Simulation summary

When tetragonal CdHgMg$_2$S$_4$ (I-42m) is calculated with r2SCAN+rVV10, the average volume per atom is 23.8 Å³ per atom.

We ran r2SCAN+rVV10 on a tetragonal Ag$_3$GeTe$_4$(100) slab (I-42m) (remark: perhaps lowered by a distortion) and found that its γ$_{surf}$ is 0.37 J/m2.

We ran r2SCAN on zinc-blende CoO (F-43m) (remark: without scattering by spins) and found that its κ$_L$ along a at 300 K (BTE, r2SCAN) is 45.74 W/mK, its lattice thermal conductivity along the b axis at 300 K (BTE, r2SCAN) is 45.74 W/mK, its c-axis lattice thermal conductivity at 300 K from the Boltzmann transport equation with r2SCAN is 45.74 W/mK, its Tr(κ$_L$)/3 of the isotopically pure material at 300 K (BTE, r2SCAN functional) is 45.77 W/mK and its LTC in the direction of easiest heat flow at 300 K from the phonon Boltzmann equation at the r2SCAN level is 45.74 W/mK.

We ran r2SCAN+rVV10 on orthorhombic CrO$_5$P (Pnma) and found that its enthalpy of formation is -2.13 eV atom⁻¹.

We ran r2SCAN+rVV10 on Cd4TeSe3 (Pmm2) and found that its bulk modulus B is 51 GPa.

When RaGeO3 (R-3m) is calculated with r2SCAN, the bulk modulus B is 122 GPa.

When tetragonal CuAlTe$_2$ (copper aluminum ditelluride) (I-42d) is calculated with HSE06, the computed direct band gap is 2.21 eV and the computed energy gap including spin-orbit interaction is 1.99 eV. In the lab, it shows a band gap of 2.06 eV.

When monoclinic CaSr$_5$O$_6$ (C2/m) is calculated with HSE06, the computed direct band gap is 4.95 eV, the computed energy gap including spin-orbit interaction is 4.82 eV, the crystallographic density D$_x$ is 4.80 g/cc and the energy relative to competing phases is 16 meV per atom.

We ran Boltzmann equation in the hybrid HSE06 on tetragonal Li$_2$CaGeO$_4$ (lithium calcium germanate) (I-42m) and found that its ratio of coherences' conductivity κ$_C$ to total lattice thermal conductivity at 300 K (Boltzmann equation, HSE06) is 6.14 %, its lattice thermal conductivity anisotropy ratio κ$_{max}$/κ$_{min}$ at 300 K (BTE, HSE06) is 1.53, its lowest directional lattice thermal conductivity at 300 K from the Boltzmann transport equation with HSE06 is 4.70 W/mK, its HSE06 mean relative line width of the phonon modes at 300 K from the Peierls-Boltzmann equation is 2.35 % and its Tr(κ$_{ph}$)/3 at 300 K at the HSE06 level is 6.36 W/mK.

We ran r2SCAN on Ta6Mo5Ir (Immm) and found that its bulk modulus B is 251 GPa.

We ran r2SCAN on a (010)-oriented surface of orthorhombic SrNb$_2$O$_6$ (strontium metaniobate) (Pnma) and found that its γ$_{surf}$ is 0.87 J/m2.

We ran r2SCAN on hexagonal GaY$_3$N$_2$ (P6$_3$/mmc) and found that its enthalpy of formation is -1.44 eV atom⁻¹.

We ran r2SCAN on hexagonal Al$_2$Fe$_3$Ge (P6$_3$/mmc) and found that its bulk modulus B is 143 GPa.

When tetragonal SnCdCuAgSe$_4$ (I-4) is calculated with HSE06, the computed direct band gap is 0.74 eV.

We ran r2SCAN on tetragonal PdTa (P4/nmm) and found that its energy width of the hyperbolic regime is 0.00 eV, its CIE 1976 a,b chroma is 3, its CIE 1976 lightness (L*) is 79, its CIE a* is -3, its CIE b* is -1 and its minimum plasma frequency over polarization directions is 3.73 eV.

When tetragonal Bi$_4$Ba$_8$O$_3$ (I4/mmm) is calculated with r2SCAN+rVV10, the bulk modulus B is 34 GPa.